1. Cd3AsAt3 (Amm2): r2SCAN E_form -0.42 eV/atom
2. Y2Te4O11 (C2/c): r2SCAN E_form -2.00 eV/atom
3. Na3CrF6 (P21/c): r2SCAN+U E_form -3.08 eV/atom
4. CuCo2S3 (C2221): r2SCAN E_form -0.43 eV/atom
5. PdPtSe2 (P42/m): r2SCAN E_form -0.39 eV/atom
6. orthorhombic NdFeO3: HSE06 E_form -2.69 eV/atom [observed: formation enthalpy -1358 kJ/mol, or -2.814 eV/atom (298.15 K, solid-state electrochemical cells and DSC)]
7. PtTeSe (P21): r2SCAN+D3 E_form -0.31 eV/atom
8. Fe2O3 (C2/m): HSE06 E_form -1.73 eV/atom [observed: Fe2O3 (α, R-3c): formation enthalpy -824.2 kJ/mol (298 K)]
9. CsLa2F7 (C2/c): PBE E_form -3.82 eV/atom
10. V2MoO6 (P42/mnm): r2SCAN+U E_form -2.32 eV/atom
11. NbMn6Ir6 (Cmmm): r2SCAN E_form -0.46 eV/atom
12. Sr2HfO4 (Cmce): r2SCAN E_form -3.44 eV/atom
13. Tc2FeSi (Fm-3m): r2SCAN E_form -0.33 eV/atom
14. CePt4Al4 (P63/mmc): r2SCAN E_form -1.08 eV/atom
15. Na3FeF6 (P21/c): PBE E_form -2.57 eV/atom
16. Sr2YCu3O7 (Pmmm): r2SCAN E_form -2.08 eV/atom